First-principles data

Task: estimate the r²SCAN+rVV10 result for CdSb₂Se in P6₃mc.
Answer: volume 31.0 Å³ per atom

Q: What does r2SCAN meta-GGA give for Ag₅GaO₂ in P3̄m1?
A: The volume is 14.7 Å³ per atom.

Task: estimate the r²SCAN+rVV10 result for Cs₃Bi₂Br₉ perovskite.
Answer: volume 37.8 Å³ per atom
When it is measured, the volume is 38.79 Å³/atom (diffraction).

Q: What does r²SCAN+rVV10 give for LiBaLuO₃ in Cmcm?
A: The volume is 13.9 Å³ per atom.

Q: What does r2SCAN meta-GGA give for LiCuMgS₂ in P3m1?
A: The volume is 17.5 Å³ per atom.

Task: estimate the r2SCAN meta-GGA result for Nb₄ZnGaC₂ in P6̄m2.
Answer: volume 14.5 Å³ per atom

Q: What does HSE06 hybrid DFT give for Zn2As3Br in Cc?
A: The volume is 25.2 Å³ per atom.

Q: What does r2SCAN meta-GGA give for CaBe2As2 in P-3m1?
A: The volume is 17.6 Å³ per atom.

Q: What does r2SCAN meta-GGA give for Sr₂Tl₅In in Amm2?
A: The volume is 30.1 Å³ per atom.

Q: What does r2SCAN meta-GGA give for Cs₂Ti₅O₁₁ in C2/m?
A: The volume is 15.0 Å³ per atom.

Task: estimate the r2SCAN meta-GGA result for CsAgZrS₃ in Cmcm.
Answer: volume 25.6 Å³ per atom

Task: estimate the r2SCAN meta-GGA result for Cs₂Na₃(CN₂)₂(N₃) in Fmm2.
Answer: volume 16.4 Å³ per atom

Task: estimate the r2SCAN meta-GGA result for Rh3Zn in I4/mmm.
Answer: volume 13.6 Å³ per atom

Task: estimate the HSE06+D3 result for Cs2(NO2)Cl in Pmm2.
Answer: volume 24.9 Å³ per atom

Task: estimate the r²SCAN+rVV10 result for Hg(IO3)2 in P3.
Answer: volume 14.6 Å³ per atom
Experiment gives Hg(IO3)2 (P21) a volume of 15.72 Å³/atom (diffraction).

Q: What does r2SCAN meta-GGA give for SrPt₂Ga₂ in P4/nmm?
A: The volume is 19.8 Å³ per atom.